Computed values

Within HSE06, CdMgS₃Sn [Cm, #8] is found to have a calculated band gap of 1.24 eV.
Within GW (G₀W₀@r2SCAN), Na2LiBrI2 [Cmcm] is found to have a calculated band gap of 6.15 eV.
HfO₆Sc₂Sr [P-3m1, #164] was studied in optB88-vdW, where its calculated band gap equals 3.25 eV.
AgAlSTe [Cc, #9] was studied in DD-r2SCANH, where its calculated band gap equals 2.79 eV.
Within r²SCAN, Ba2CuO2F2 [I4/mmm] (+3.6% shear strain between [110] and [001]) is found to have a calculated band gap of 0.00 eV.
Cu₃O₆ScY₂ [C2/m, #12] was studied in DD-r2SCANH, where its calculated band gap equals 4.34 eV.
Within r2SCAN+SOC, GePb [Pmm2, #25] is found to have a calculated band gap of 0.00 eV.
CLaNi₂P [Cmcm, #63] (constrained to the LaNi₂PN lattice) was studied in HSE06, where its calculated band gap equals 0.00 eV.
ZrMo2O8 [C2/c] (-2.4% uniaxial strain along [010]) was studied in HSE06, where its calculated band gap equals 4.37 eV.
Ge₂TaV₂W [P4mm, #99] was studied in PBEsol+DMFT, where its calculated band gap equals 0.00 eV.
S₂SeTeZn₄ [Pm, #6] ([100] axis strained uniaxially by +1.6%) was studied in r²SCAN, where its calculated band gap equals 1.37 eV.
Al₃As₂Sb [I-4m2, #119] ((001) biaxial strain, ε = -4.5%) was studied in DD-r2SCANH, where its calculated band gap equals 1.44 eV.
Within AM05, Heusler Fe₂MnSi ([001] axis strained uniaxially by -0.75%) is found to have a calculated band gap of 0.00 eV.
Within HSE06, Cu₂S₃Si [Cmc2₁, #36] (+2.25% (010) biaxial strain, out-of-plane dimension fixed) is found to have a calculated band gap of 2.34 eV. Measurements on unstrained Cu2S3Si (phase not stated) find a band gap of 2.56 eV.
MgNi₂Zr [Fm-3m, #225] was studied in HSE06, where its calculated band gap equals 0.00 eV.
Within PBEsol+D3, monoclinic Cu2GeS3 [Cc] (-0.75% biaxial strain in the (001) plane) is found to have a calculated band gap of 0.18 eV. In experiments on unstrained Cu2GeS3 (Cc), the band gap is 1.59 eV (exciton photoluminescence).
Within HSE06, Al5As3Sb2 [R3m] is found to have a calculated band gap of 1.36 eV.
Ca₅O₆Sr [C2/m, #12] ((001) biaxial strain, ε = -0.5%) was studied in HSE06, where its calculated band gap equals 5.18 eV.
Within GW (G₀W₀@PBE), AsCa₄OSb [I4mm, #107] (+1.6% (100) biaxial strain, out-of-plane dimension fixed) is found to have a calculated band gap of 2.24 eV.
Cu₃Ir₃V₂ [P-6m2, #187] (constrained to the V₂Ru₃Ir₃ lattice) was studied in r²SCAN, where its calculated band gap equals 0.00 eV.
N₃NbTiZr [I4mm, #107] was studied in PBEsol (remark: doubtful: it relaxed to a cell whose proportions differ from the given one's by over 8%), where its calculated band gap equals 0.00 eV.
Within TM, NbRbSe₄Tl₂ [I-42m, #121] (under 2 GPa pressure) is found to have a calculated band gap of 1.60 eV.
Al₅AsN₂P₂ [R3m, #160] ([1-100] axis strained uniaxially by -2%) was studied in LDA, where its calculated band gap equals 0.00 eV.
Within vdW-DF-cx, Y3AlN [Pm-3m] is found to have a calculated band gap of 0.00 eV.